Calculated properties

When Ga16 Ir7 Zr6 [Fm-3m] (compare: mixture) is calculated with BEEF-vdW against the same mixture relaxed again, the energy in BEEF-vdW above the mixture of its competing phases is 49 meV per atom.
When a (211)-oriented Al3 Ga1 surface [Pm-3m] is calculated with r2SCAN meta-GGA, the work function is 4.26 eV.
When a (110)-oriented B1 Se3 Tl1 surface [Cc] is calculated with r2SCAN meta-GGA, the surface energy is 0.12 J/m².
We ran RPBE against the same mixture relaxed again on N4 Ti1 Zr3 [R-3m] (compare: mixture) and found that its energy in RPBE above the mixture of its competing phases is 34 meV per atom.
When cubic perovskite SrFeO3 [Pm-3m] is calculated with r2SCAN meta-GGA, the net magnetic moment is 0.79 μB per atom. In the lab, it shows a saturation moment per atom of 0.7 μB (in a saturating field, 4 K, pulsed-field magnetization along [111]).
When perovskite CaTcO3 is calculated with GGA-PBEsol, the formation energy is -2.20 eV per atom.
When Co1 Fe8 O16 Zn3 [R3m] is calculated with r²SCAN+U, the density is 5.29 g/cm³ and the energy above competing phases is 3 meV/atom.
We ran r2SCAN meta-GGA on antifluorite Mg2Sn [Fm-3m] and found that its calculated least direct gap is 2.02 eV. Experiment gives it a smallest direct gap of 1.2 eV.
We ran r2SCAN meta-GGA on a (111)-oriented cubic Laves phase CaPd2 surface and found that its adsorption energy of O by r2SCAN is -1.03 eV, its adsorption energy of CO by r2SCAN is -2.15 eV and its adsorption energy of O less that of CO by r2SCAN is 1.125 eV.
We ran HSE06 (on a learned potential's structures, which DFT didn't relax again where its forces were small, with any size correction from that potential's own relaxations, and in HSE06's lattice) on B1 Mn1 O3 [C2/c] and found that its migration barrier for interstitial Cu along the easiest path, by HSE06 is 0.307 eV.
We ran r²SCAN+rVV10 on As3 Na1 Sn3 [Pmc2_1] and found that its formation energy is -0.26 eV per atom.
We ran DFT-LDA on rutile GeO2 [P4_2/mnm] and found that its volume is 9.2 Å³ per atom. Experimentally, it has a volume of 9.23 Å³/atom (diffraction).
When Co3 Ge1 Mn2 [P-3m1] is calculated with r2SCAN meta-GGA, the bulk modulus is 209 GPa.
We ran r2SCAN meta-GGA on Mg16Cr7PN24 [Pm] (remark: the magnetic order is undecided) and found that its net magnetic moment is 0.15 μB per atom.
When SrTiSi3O9 [P-6c2] is calculated with r2SCAN meta-GGA, the density is 3.35 g/cm³, the energy above competing phases is 8 meV/atom and the cohesive energy is 6.47 eV/atom.
When Cr1 Gd1 O6 Te1 [P-31c] is calculated with r2SCAN meta-GGA, the shear modulus is 74 GPa and the Young's modulus is 193 GPa.
When O3 Sr2 Zn1 [Cmc2_1] is calculated with HSE06 hybrid DFT, the net magnetic moment is 0.00 μB per atom.
We ran HSE06 hybrid DFT on SrGa2Te2Se2 [Cccm] and found that its calculated band gap is 1.85 eV.
When Al2TeS2 [I41md] is calculated with r2SCAN meta-GGA, the shear modulus is 23 GPa and the Young's modulus is 55 GPa.
We ran DD-RSH-CAM with spin-orbit coupling on Al1 Lu3 O6 [R-3] and found that its calculated band gap is 7.61 eV.
When Ag7 Sn1 [P-6m2] is calculated with r²SCAN+rVV10, the net magnetic moment is 0.00 μB per atom.
We ran band alignment in G0W0 (on r²SCAN's bands) on a (110)-oriented Cd1 Mg3 Se4 surface [P-43m] and found that its ionisation energy by G0W0 is 7.65 eV.
When As1 Cd1 P1 Sn1 [Cc] is calculated with r²SCAN+rVV10, the volume is 26.5 Å³ per atom.
When BaThO3 [Pnma] is calculated with r2SCAN meta-GGA, the volume is 18.3 Å³ per atom. When BaThO3 (Pm-3m) is measured, the volume is 17.98 Å³/atom (diffraction).
We ran r2SCAN meta-GGA on the (001) surface of BaSr4Ti5O15 [P4/mmm] and found that its surface energy is 1.09 J/m².
When Co5 Mn1 [P-3m1] is calculated with r2SCAN meta-GGA, the net magnetic moment is 2.14 μB per atom.
We ran r2SCAN meta-GGA on Ca2MgTeO6 [C2/m] and found that its density is 4.65 g/cm³, its energy above competing phases is 19 meV/atom and its cohesive energy is 5.05 eV/atom.
We ran r²SCAN+rVV10 on zinc-blende InN (non-spin-polarized) and found that its density is 6.91 g/cm³, its cohesive energy is 3.86 eV/atom and its states at Fermi level is 0.002 per eV per atom. As measured, InN (P63mc) has a cohesive energy of 3.86 eV per atom (heats of formation). As measured, InN (cubic, F-43m) has a density of 6.97 g/cm³ (X-ray).
We ran the study of a defect in HSE06 (with r²SCAN+rVV10's lattice and size correction) on a Sb interstitial in As1 Sb1 Se3 [Pnma] and found that its defect's deepest level by HSE06, from the nearer band edge is 0.25 eV.
We ran r2SCAN meta-GGA on In2 Te1 [P-3m1] and found that its bulk modulus is 27 GPa.
We ran HSE06 hybrid DFT on O8 Pb5 S1 [P2_1/c] and found that its formation energy is -1.26 eV per atom. In experiments on it, the formation enthalpy is -1814 kJ/mol.
We ran r2SCAN meta-GGA on a (20-1)-oriented Ga8 Nb7 O32 P1 surface [Cm] and found that its surface energy is 0.53 J/m².